First-principles data

* TaNbO5 (Cm): DFT (PBE) ΔHf -2.8 eV per atom
* RuMo₂Si₆ (P3̄m1, #164): DFT (r2SCAN) ΔHf -0.1 eV per atom
* CaSi₂ (I4₁/amd, #141): DFT (r2SCAN) ΔHf -0.4 eV per atom [observed: CaSi2 (6-layer polytype, R-3m): formation enthalpy = -113.4 kJ/mol (powder, 298 K, Knudsen effusion mass spectrometry and microbalance)]
* SnPb4SSe4 (C2/m): optB88-vdW ΔHf -0.6 eV per atom